* MnFe2Ni9 in P-3m1, -3% biaxial strain in the (0001) plane: DFT (PBEsol) N(E) within ~0.4 eV of E_F 0.846 states/eV per atom, spin polarization ratio near the Fermi energy -30.16 %, largest atomic spin magnetic moment 3.064 μ_B, strain energy 31.18 meV atom⁻¹, mean in-plane stress σ_∥ (positive = tensile) -16.76 GPa
* trigonal Se in P3221, +0.8% biaxial strain in the (0001) plane: PBE+D3(BJ) lowest optical phonon frequency at Γ (imaginary shown as negative) 123.4 cm-1
* rocksalt HfN: DFT (PBEsol) E_form -1.88 eV/atom [measured: formation enthalpy = -369.3 kJ/mol, or -1.914 eV/atom (298 K)]
* ordered SrHf₀.₅Zr₀.₅O₃ in P4/mcc, tetragonal: DFT (PBEsol) average volume per atom 13.6 Å³/atom
* ordered Sn₀.₁₂₅Ge₀.₈₇₅ in Cm, monoclinic, +1% biaxial strain in the (001) plane: DFT (PBE) computed band gap E_g 0.00 eV [measured: Sn0.125Ge0.875 (alloy, Fd-3m): band gap = 0.46 eV (film, 295 K, photoluminescence peak)]
* TiNbO4 in Cmmm, +3% uniaxial strain along [001], other dimensions held: DFT (PBE) average nearest-neighbour interatomic distance 2.031 Å, shortest bond length from O to its first coordination sphere 2.016 Å, longest center-to-vertex distance in the O coordination polyhedron 2.055 Å
* ordered Mg₀.₅Zn₀.₅O in R3̄m, rhombohedral: rigid-ion Morse (force field) G_Hill 106.8 GPa, aggregate Young's modulus Y (VRH) 267.1 GPa, energy per atom referenced to the orthorhombic Cmmm polymorph (form 1) -122.0 meV atom⁻¹
* ScNbGe₂ in Amm2, orthorhombic: PBE+D2 N(E) within ~0.2 eV of E_F 0.579 states/eV per atom, average v_F 3.543 10⁵ m/s
* HfGeSi₂O₈ in Cmm2, orthorhombic: RPBE E_form -2.19 eV/atom
* Ti₂Nb₂VN₅ in I4mm, tetragonal, -2% biaxial strain in the (100) plane: BLYP (remark: doubtful) strain energy 11.80 meV atom⁻¹
* MgZn₂O₃ in P3m1, trigonal: rigid-ion Morse (force field) (remark: without LO-TO splitting) maximum zone-center phonon frequency (no LO-TO splitting) 684 cm-1
* L10 NiFe: EAM (force field) (remark: without LO-TO splitting) maximum zone-center phonon frequency (no LO-TO splitting) 511 cm-1